Compound & Symmetry & Functional & Result & expt. \\
\hline
As2 O6 Pd1 & P$\bar{3}$1m, No. 162 & r2SCANh & maximum on-site magnetic moment 1.42 μB; magnetisation μ$_{0M}$ 0.00 T; FM stabilisation energy against the most favourable competing order -34 meV per magnetic atom & ordered moment = 1.92 μB (for Pd, 5 K, neutron powder diffraction) \\
Hg3Au2S4 & C2/c & r2SCAN+rVV10 & net magnetic moment μ 0.00 μB per atom & - \\
F3 Li1 Sn1 & R3m, No. 160 & r2SCAN & formation enthalpy -2.70 eV per atom & - \\
CeCo2Ni3 & Cmmm & r2SCAN & formation enthalpy -0.19 eV per atom & - \\
pyrite-type SiP2 & Pa-3 & r2SCAN & ρ 3.18 g cm⁻³; E$_{compound}$ − E$_{competing}$ phases 14 meV atom⁻¹; energy of cohesion 3.96 eV per atom; Fermi-level density of states 0.12 per eV per atom & - \\
LuBi(BO3)2 & P21/m & r2SCAN & calculated E$_{gap}$ 3.87 eV & - \\
Ag1 O8 P2 Zn2 & Pmna, No. 53 & r2SCAN & ρ 4.09 g cm⁻³; energy of cohesion 4.52 eV per atom & - \\
double perovskite Sr$_{2}$CuIrO$_{6}$ & - & r2SCAN & magnetisation μ$_{0M}$ 0.00 T; FM stabilisation energy against the most favourable competing order -23 meV per magnetic atom & - \\
ReAsBr & F-43m & r2SCAN & V/N 21.2 A^3/atom & - \\
Cs1 Pt1 Sn1 & F$\bar{4}$3m, No. 216 & r2SCAN & V/N 39.6 A^3/atom & - \\
Li2 O5 & Pmn2$_{1}$, No. 31 & r2SCAN & ρ 2.21 g cm⁻³; E$_{compound}$ − E$_{competing}$ phases 120 meV atom⁻¹; energy of cohesion 3.24 eV per atom; Fermi-level density of states 0.20 per eV per atom & - \\
As2 O7 Sn1 & P2$_{1}$/c, No. 14 & r2SCANh & V/N 17.0 A^3/atom & - \\
SnCN2 & R-3m & r2SCAN & formation enthalpy 0.25 eV per atom & - \\
Cr1 Na1 O3 & Pnma, No. 62 & r2SCAN+U & maximum on-site magnetic moment 0.88 μB; magnetisation μ$_{0M}$ 0.00 T; FM stabilisation energy against the most favourable competing order -22.3 meV per magnetic atom & - \\
Cd1 Li1 Pt1 Th1 & F$\bar{4}$3m, No. 216 & the learned potential PET-MAD, at its own relaxed structure and not DFT's & volume after relaxation with a machine-learning potential only 20.40 A^3/atom; MLIP formation energy of the MLIP-relaxed structure -0.652 eV per atom; MLIP hull distance at the MLIP-optimized geometry 180 meV atom⁻¹ & - \\
As1 Ca2 I1 & R$\bar{3}$m, No. 166 & HSEsol & net magnetic moment μ 0.00 μB per atom & - \\